First-principles data

Formula, Symmetry, lab value, Functional, Result
TiNBr on GaSe, -, -, r2SCAN+rVV10, binding energy 11.2 meV/Å²; spacing 3.53 Å; interface dipole 0.00142 eV
InAs/GaSb on AlSb(001), -, "the interface of GaSb with InAs: valence band offset = 0.51 eV (GaSb's edge is the higher, (100) face, derived from measured 0.150 eV band overlap, superlattice optical absorption); the interface of InAs with GaSb: conduction band offset = 0.88 eV (GaSb's edge is the higher, 300 K)", HSE06 + spin-orbit coupling, electron barrier from the first layer into the second 0.812 eV; hole barrier from the first layer into the second -0.521 eV; calculated first layer's gap 0.175 eV; calculated second layer's gap 0.466 eV
Bi2Se3(0001)/ZnGeO3(0001) stack, -, -, r2SCAN+rVV10, work of separation 0.418 J/m²; shortest distance across 2.78 Å; interface dipole -0.643 eV
LuRu2Ga(110) surface, "Fm-3m, No. 225", -, r2SCAN, work function 4.04 eV
Sb2O3, R-3c, Sb2O3 (Fd-3m): volume = 17.10 Å³/atom (diffraction), r2SCAN, volume 22.4 Å³/atom
MoSe2(0001)/Se(10-10) stack, -, -, r2SCAN+rVV10, work of separation 0.261 J/m²; shortest distance across 3.32 Å; interface dipole 0.0545 eV
interface of Si1−xGex (x = 0.0625) with Si1−xGex (x = 0.1875) on a (001) Si0.75Ge0.25 substrate, -, -, HSE06 + spin-orbit coupling, electron barrier from the first layer into the second 0.0984 eV; hole barrier from the first layer into the second -0.0691 eV; calculated first layer's gap 0.978 eV; calculated second layer's gap 1.01 eV
Fm-3m KBr(100) on Cmce BaSiN2(010), -, -, r2SCAN+rVV10, work of separation 0.399 J/m²; shortest distance across 3.04 Å; interface dipole 1.26 eV